{"compound": "Zn₄MgO₅", "space_group": "Imm2, no. 44", "system": "+1.2% uniaxial strain along [010]", "method": "PET-MAD-S 1.6 (machine-learned potential)", "V/N [Å³ per atom]": 12}
{"compound": "tetragonal TiSrO₃", "space_group": "I4/mcm, no. 140", "system": "-1% uniaxial strain along [001]", "method": "DFT (LDA)", "energy relative to the unstrained structure [meV per atom]": 1.179, "σ (uniaxial, tension positive) [GPa]": -3.272}
{"compound": "NiAgCu2", "space_group": "R-3m", "method": "PET-OMat-S (machine-learned potential)", "softest optical mode frequency at q = 0 (negative if unstable) [cm-1]": 62.70}
{"compound": "AlIn₂ScN₄", "space_group": "C2/m, no. 12", "method": "revTPSS", "calculated energy band gap [eV]": 1.5}
{"compound": "MoWN", "space_group": "Imma, no. 74", "method": "PET-OMat-S (machine-learned potential)", "V/N [Å³ per atom]": 12}
{"compound": "Mo3Si5C8", "space_group": "P3m1", "system": "+1% biaxial strain in the (10-10) plane", "method": "DFT (r2SCAN)", "near-Fermi-level density of states (DOS, window half-width ≈ 0.4 eV) [states/eV per atom]": 0.375, "energy relative to the unstrained structure [meV per atom]": 2.987, "average in-plane stress (tensile positive) [GPa]": 4.170}
{"compound": "trigonal Ge₂Sb₂Te₅", "method": "DFT (LDA)", "formation enthalpy [eV per atom]": -0.1, "lab value": "formation enthalpy = -96.16 kJ/mol (layered tetradymite-like, 298 K, silver-saturated, extrapolated from 455-505 K, EMF of galvanic cells)"}
{"compound": "Ni₃B", "space_group": "Pnma, no. 62", "system": "-1.2% uniaxial strain along [010]", "method": "PET-OMat-S (machine-learned potential)", "energy relative to the unstrained structure [meV per atom]": 0.831, "σ (uniaxial, tension positive) [GPa]": -2.397}
{"compound": "Pt2Mo-type Ni₂Mo", "system": "+2% biaxial strain in the (001) plane", "method": "DFT (LDA)", "near-Fermi-level density of states (DOS, window half-width ≈ 0.2 eV) [states/eV per atom]": 0.722, "⟨v_F⟩ [10⁵ m/s]": 3.928}
{"compound": "Pb₂Ir₃Se₂", "space_group": "R3̄m, no. 166", "method": "DFT (r2SCAN)", "softest optical mode frequency at q = 0 (negative if unstable) [cm-1]": -60.87}
{"compound": "CdKCl₃", "space_group": "Pm3̄m, no. 221", "method": "vdW-DF-C09", "softest optical mode frequency at q = 0 (negative if unstable) [cm-1]": 18.64}
{"compound": "InGa2P3", "space_group": "Imm2", "method": "GW (G0W0@PBE)", "calculated energy band gap [eV]": 2.1}
{"compound": "Al3B5As8", "space_group": "Pm", "method": "DFT (PBE)", "V/N [Å³ per atom]": 17}
{"compound": "Al₁₀WNb", "space_group": "P312, no. 149", "method": "MACE-MPA-0 (machine-learned potential)", "V/N [Å³ per atom]": 15}
{"compound": "TiMoN2", "space_group": "R-3m", "system": "at 12 GPa", "method": "DFT (PBE)", "V/N [Å³ per atom]": 10}
{"compound": "TiBiRu2O6", "space_group": "R3", "method": "DFT (PBE)", "near-Fermi-level density of states (DOS, window half-width ≈ 0.2 eV) [states/eV per atom]": 0.704}
{"compound": "NiPt", "space_group": "Pm-3m", "method": "DFT (PBEsol)", "near-Fermi-level density of states (DOS, window half-width ≈ 0.2 eV) [states/eV per atom]": 1.674, "⟨v_F⟩ [10⁵ m/s]": 3.181}
{"compound": "GaIn₅P₆", "space_group": "Pm, no. 6", "system": "-1.5% uniaxial strain along [010]", "method": "PET-OMat-S+D3(BJ) (machine-learned potential)", "energy relative to the unstrained structure [meV per atom]": 1.548, "σ (uniaxial, tension positive) [GPa]": -1.337}
{"compound": "Fe₂SrP₄O₁₄", "space_group": "P1̄, no. 2", "system": "-3% biaxial strain in the (001) plane", "method": "rSCAN", "remark": "not the ground state", "maximum local spin moment [Bohr magnetons]": 4.216}
{"compound": "PTeAsSe₂", "system": "two-dimensional (2D) nanosheet, +6% uniaxial strain in its plane, at right angles to a shortest lattice vector, other dimensions held", "method": "DFT (PBE)", "⟨d_NN⟩ [Å]": 2.497, "thickness between the outermost atoms [Å]": 5.435, "shortest Te nearest-neighbour distance [Å]": 2.622, "maximum first-shell Te–neighbour separation r_max [Å]": 2.806}
{"compound": "PtTaS₂Se₂", "space_group": "C2/m, no. 12", "method": "rev-vdW-DF2", "formation enthalpy [eV per atom]": -0.6}
{"compound": "Ru₃ThSi₂", "space_group": "P6/mmm, no. 191", "method": "rVV10", "remark": "doubtful: it includes the strain energy of another functional's geometry", "formation enthalpy [eV per atom]": -0.6}
{"compound": "rock-salt CsCl", "space_group": "Fm-3m", "system": "at 4 GPa", "method": "PET-MAD-S 1.6+D3(BJ) (machine-learned potential)", "V/N [Å³ per atom]": 35, "lab value": "CsCl (Fm-3m) at ambient pressure: volume = 43.24 Å³/atom (diffraction)"}
{"compound": "HgAl3", "space_group": "P-6m2", "method": "WC", "V/N [Å³ per atom]": 18}